DFT results

Q: What does r2SCAN+SOC give for the (100) facet of tetragonal SrAuCuSi₂ in I4̄m2 (8.5 Å film)?
A: The electronic DOS in a window of about ±0.2 eV centered on the Fermi energy is 0.361 states/eV per atom.

Q: What does LDA give for the (101̄1) facet of rhombohedral Ag₄In in R3̄m (7.7 Å film)?
A: The electronic DOS in a window of about ±0.2 eV centered on the Fermi energy is 0.346 states/eV per atom.

Task: estimate the PBEsol result for the (010) surface of MnFeS3 in P21/m (4.8 Å film) (remark: doubtful).
Answer: electronic DOS in a window of about ±0.2 eV centered on the Fermi energy 0.505 states/eV per atom, electron spin polarization in an energy window around EF -24.93 % and maximum site-projected spin moment 1.974 μ_B

Task: estimate the r2SCAN+SOC result for tetragonal Ta₅Rh₄Pd in P4/mmm.
Answer: electronic DOS in a window of about ±0.2 eV centered on the Fermi energy 0.728 states/eV per atom

Q: What does PBEsol give for ThCr2Si2-type LaCo₂P₂?
A: The electronic DOS in a window of about ±0.2 eV centered on the Fermi energy is 0.741 states/eV per atom, the electron spin polarization in an energy window around EF is 36.40 % and the maximum site-projected spin moment is 0.393 μ_B.
As measured, it has an ordered moment of 0.46 μB (single crystal, for Co, 2 K, spontaneous magnetisation per Co).

Task: estimate the HSE06 result for a (110)-oriented film of thorium monoselenide (ThSe) (about 10 Å thick, with La for the outermost Th).
Answer: electronic DOS in a window of about ±0.2 eV centered on the Fermi energy 0.457 states/eV per atom

Task: estimate the SOGGA result for the (110) facet of tetragonal Ti₃TaRu₂ in P4/mmm (4.3 Å film).
Answer: electronic DOS in a window of about ±0.2 eV centered on the Fermi energy 1.062 states/eV per atom

Q: What does TM give for hexagonal Mg₃Ir₂CuIn₃ in P6̄2m (remark: doubtful)?
A: The electronic DOS in a window of about ±0.2 eV centered on the Fermi energy is 0.440 states/eV per atom.

Task: estimate the r2SCAN+SOC result for the (110) facet of cubic MgHfCuZn in F4̄3m (9.0 Å film).
Answer: electronic DOS in a window of about ±0.2 eV centered on the Fermi energy 0.482 states/eV per atom

Q: What does r²SCAN give for the (010) facet of orthorhombic TiNbRu₃Al in Amm2 (8.6 Å film)?
A: The electronic DOS in a window of about ±0.2 eV centered on the Fermi energy is 0.645 states/eV per atom.

Task: estimate the HSE06 result for a (010) film of ScAu5 (about 8 Å thick).
Answer: electronic DOS in a window of about ±0.2 eV centered on the Fermi energy 0.353 states/eV per atom

Q: What does MS0 give for the (11-20) surface of Hf4ZnAlN2 in P-6m2 (8.0 Å film)?
A: The electronic DOS in a window of about ±0.2 eV centered on the Fermi energy is 0.559 states/eV per atom.